First-principles data

PET-OMat-S (machine-learned potential) predicts that Cd2BaCs2Te4 [C2/m, monoclinic] has an arithmetic mean of the Voigt and Reuss shear moduli of 8.09 GPa, an isotropic Young's modulus in the Voigt–Reuss–Hill (VRH) scheme of 20.25 GPa, a Poisson's ratio νH in the Hill approximation of 0.251, a polycrystalline longitudinal elastic wave velocity vl of 2.248 km s⁻¹, an aggregate shear-wave velocity VS of 1.296 km s⁻¹ and a ΘD (elastic) of 121.7 K. PET-OMat-S (machine-learned potential) predicts that Ga6Cu3La2 [P-62m, hexagonal] has a lowest zone-center optical phonon frequency (negative if imaginary) of 65.90 cm^-1. SCAN gives PdAs2 [Pa-3] an electronic density of states near the Fermi level (within about 0.4 eV) of 0.232 states/eV per atom. DFT-PBEsol gives Cd(Zn) in ZnSr2NSb [P2_1/m, monoclinic] (1 in 8) a calculated widest band gap in the vicinity of the Fermi level of 0.312 eV and a calculated HOMO-LUMO energy gap ΔEHL of 0.312 eV. PET-OMAD-S (machine-learned potential) predicts that a (001)-oriented surface of Sn2Mg [C2/m, monoclinic] (8.6 Å film) has a surface energy σ of 0.43 J/m². HSE12s predicts that a neutral Sn vacancy in Hf6MnSn2 [P-62m] (27-atom cell) has an electronic density of states near the Fermi level (within about 0.4 eV) of 0.764 states/eV per atom. DFT-r2SCAN gives Sb substituting for Se in LiInSe2 [I41/amd] (1 in 16) a substitution energy E_sub of 2.38 eV. PET-OMat-S (machine-learned potential) gives a (101)-oriented surface of Cu4Ni [I4/mmm, tetragonal] (7.4 Å film) a surface energy σ of 1.86 J/m². DFT (LDA) gives S(N) in AlGaNP [Pmc2_1, orthorhombic] (1 in 8) a calculated widest band gap in the vicinity of the Fermi level of 0.352 eV and a calculated HOMO-LUMO energy gap ΔEHL of 0.000 eV. SCAN0 gives Pt(Si) in silicon(IV) oxide [I-42d, tetragonal] (1 in 16) (remark: doubtful) a calculated widest band gap in the vicinity of the Fermi level of 3.470 eV. Experiment gives undoped SiO2 (P3221) an optical gap of 9.65 eV (low-loss EELS onset). DFT-PBEsol gives neutral v(N) in AlTi3CN MAX phase [P-3m1, trigonal] (48-atom cell) an electronic density of states near the Fermi level (within about 0.4 eV) of 0.427 states/eV per atom. DFT-PBEsol predicts that a (100)-oriented surface of NiCaO3 [I4/mcm, tetragonal] (7.6 Å film) (remark: doubtful) has a surface energy σ of 0.98 J/m². DD-PBE0+SOC gives Zn(Hg) in mercuric cyanamide [P2_1/c, monoclinic] (1 in 8) a calculated widest band gap in the vicinity of the Fermi level of 3.643 eV and a calculated HOMO-LUMO energy gap ΔEHL of 3.643 eV. DFT-PBEsol gives Ac2CsF7 [Cmmm, orthorhombic] a lowest zone-center optical phonon frequency (negative if imaginary) of -37.18 cm^-1, a mean electronic dielectric constant ε∞ of 2.193 and a polarization-averaged long-wavelength refractive index of 1.481. DFT-r2SCAN predicts that neutral Ge(Zn) (5-fold site) in Zn3PtSr2Ge4 [P-4m2, tetragonal] (30-atom cell) has an electronic density of states near the Fermi level (within about 0.4 eV) of 0.289 states/eV per atom. DFT-r2SCAN gives ordered V8Al0.5In0.5 [C2/m, monoclinic] an electronic density of states near the Fermi level (within about 0.4 eV) of 1.210 states/eV per atom and an E_mix (ref. V8Al and V8In, both I4/mmm) of 3.106 meV atom⁻¹. DFT-r2SCAN predicts that neutral Sc(Bi) in BiScO3 [P-1, triclinic] (30-atom cell) (remark: doubtful: the cells may differ in a second way, such as a distortion that only some of them made, so their differences needn't come from the stated change) has a median optical transition energy of 6.886 eV. DFT-PBEsol predicts that In(Ag) in Bi3Ag2Au3 [P6_3/mcm, hexagonal] (1 in 8) has a substitution energy E_sub of -0.18 eV. optPBE-vdW predicts that Mn2CuGeO6 [R3, rhombohedral] has a magnetic moment per atom of 0.70 μ_B/atom. DFT-HSE06 gives the (101) surface of Nb4VGa3 [I4/mcm] (4.4 Å film) (remark: doubtful: it includes the strain energy of another functional's geometry) a surface energy σ of 2.16 J/m². HSEsol predicts that Zn substituting for Co (next to 2 Co and 10 Cu) in Co2PtCu5 [Cmmm] (1 in 8) has an electronic density of states near the Fermi level (within about 0.4 eV) of 0.252 states/eV per atom, a spin polarization around the Fermi energy of -15.86 % and a largest atomic spin magnetic moment of 2.331 Bohr magnetons. DFT-r2SCAN predicts that Ru substituting for Ta in ZnTa2O6 [P42/mnm] (1 in 8) has a net spin magnetization integrated over the cell of 3 Bohr magnetons. DFT-r2SCAN predicts that neutral As(Mo) (site 3 of 3) in ordered W0.25Mo0.75P1.5As0.5 [Cm, monoclinic] (36-atom cell) has an electronic density of states near the Fermi level (within about 0.4 eV) of 0.210 states/eV per atom. DFT-PBEsol predicts that CoNbHfSi2 [C2/m, monoclinic] has an electronic density of states near the Fermi level (within about 0.4 eV) of 0.589 states/eV per atom.